## Bi<sub>2</sub>CsF<sub>8</sub>Rb (P2/m), +1% biaxial strain in the (010) plane
PBEsol results
calculated band gap: 4.52 eV

## Mo<sub>3</sub>S<sub>3</sub>Te<sub>5</sub>W (Cm)
HSEsol results
calculated lowest direct band-gap energy E<sub>dir</sub>: 1.158 eV

## Cl<sub>3</sub>Cs<sub>2</sub>HfI<sub>3</sub> (R3m)
PBE results
cell volume per atom: 43.1 A^3/atom

## Mo<sub>4</sub>STe<sub>7</sub> (Pm), +3.6% shear strain between [100] and [001]
PBE0@PBE results
calculated lowest direct band-gap energy E<sub>dir</sub>: 1.833 eV

## FePd (Pm-3m), at 3 GPa
r2SCAN results
remark: not the ground state
magnetization M: 1.76 μB per atom
measured: Fe0.5Pd0.5 (alloy, Fm-3m) at ambient pressure: saturation moment per atom 1.586 μB

## SrMg2PAs (P4mm)
PBEsol results
ΔE<sub>f</sub>: -0.82 eV atom⁻¹

## CaGe<sub>2</sub>MnO<sub>7</sub> (Ama2)
PBE+U results
magnetization M: 0.27 μB per atom

## Mg2Sn2S3Se (Cm)
GLLB-SC results
calculated band gap: 1.45 eV

## HfLi<sub>8</sub>O<sub>6</sub> (R-3)
HSE06@PBE results
calculated band gap: 7.33 eV

## CuIrTi<sub>2</sub> (P4/mmm)
r2SCAN results
remark: doubtful: it includes the strain energy of another functional's geometry
ΔE<sub>f</sub>: -0.53 eV atom⁻¹

## FeCoNi (P3m1), +2.4% shear strain between [0001] and [1-100]
PBEsol results
magnetization M: 1.61 μB per atom
measured: unstrained Fe0.3333Co0.3333Ni0.3333 (alloy, Fm-3m): saturation moment per atom 1.7 μB (5 K, SQUID magnetometry)

## GaN<sub>2</sub>Sc (Pna2<sub>1</sub>)
PBEsol results
cell volume per atom: 12.6 A^3/atom

## Bi<sub>2</sub>KO<sub>6</sub>Ta (P4mm)
PBE results
mass per unit volume: 7.982 g/cm^3
mean distance to the closest neighbouring atom: 2.200 Å
a-axis lattice constant: 4.016 Å
lattice parameter c: 9.466 Å
average distance from the Bi site to its first coordination shell: 2.376 Å

## InNaO (P4/mmm)
PBEsol results
cell volume per atom: 16.6 A^3/atom

## Cl<sub>6</sub>NiRu (C2)
LDA results
cell volume per atom: 19.8 A^3/atom

## Ga<sub>4</sub>GeTe<sub>8</sub> (C2/m)
PBE+D3(BJ) results
mass per unit volume: 5.248 g/cm^3
mean distance to the closest neighbouring atom: 2.644 Å
a-axis lattice constant: 19.15 Å
b lattice parameter: 4.124 Å
lattice parameter c: 13.07 Å
∠(a, c) of the conventional cell: 122.8 °

## Ir<sub>3</sub>Pa (Pm-3m), -2.4% biaxial strain in the (001) plane
r2SCAN results
cell volume per atom: 16.3 A^3/atom
measured: unstrained Ir3Pa (Pm-3m): volume 16.57 Å³/atom (diffraction)

## BaO<sub>3</sub>Sn (Pm-3m), on the lattice of SrSnO3
PBE results
lowest optical phonon frequency at Γ (imaginary shown as negative): 133.8 cm^-1

## alpha-SnO (P4/nmm), -1.5% biaxial strain in the (001) plane
LDA results
lowest optical phonon frequency at Γ (imaginary shown as negative): 122.0 cm^-1

## CuGaLa<sub>2</sub>Ni<sub>8</sub> (P-6m2)
LDA results
calculated band gap: 0.00 eV

## SeSnTe (P6<sub>3</sub>mc)
rev-vdW-DF2 results
density of states N(E) averaged over approximately E<sub>F</sub> ± 0.2 eV: 0.621 states/eV per atom

## AlGaNSb (Pmm2)
r2SCAN+D3(BJ) results
density of states N(E) averaged over approximately E<sub>F</sub> ± 0.2 eV: 0.279 states/eV per atom
mean magnitude of the group velocity on the Fermi surface: 8.052 10⁵ m/s

## Bi2RuFeO6 (R3), -1% biaxial strain in the (0001) plane
PET-OMat-S (machine-learned potential) results
strain energy: 1.792 meV/atom
mean in-plane stress (negative in compression): -2.145 GPa

## Al<sub>3</sub>PSb<sub>2</sub> (Imm2), on the lattice of Ga3PSb2
r2SCAN+D3(BJ) results
K<sub>0</sub>: 73 GPa